compound	symmetry	functional	ΔHf [eV per atom]	experiment
Al1 In1 P2	No. 122	rev-vdW-DF2	-0.44	-
cubic vanadium(II) oxide	-	hybrid DFT (HSE06)	-2.48	formation enthalpy -420 kJ/mol (298 K)
CsCl-type HfRh	-	OFR2	-0.82	formation enthalpy -191.6 kJ/mol (experimental value quoted from Topor and Kleppa)
B3 Cd4 Gd1 O10	No. 8	B3LYP	-2.22	-
Ag1 Hf1	No. 129	revPBE+D3	-0.12	-
β-strontium carbodiimide	-	LAK	-0.99	SrCN2 (phase not stated): formation enthalpy -72.5 kcal/mol (298 K)
Tl3PS4 (thallium tetrathiophosphate)	No. 62	SCAN	-0.50	-
NaH3Se2O6 (sodium trihydrogen selenite)	No. 14	r2SCAN0	-1.06	formation enthalpy -1316.6 kJ/mol (single crystal, 298.15 K, solution/reaction calorimetry)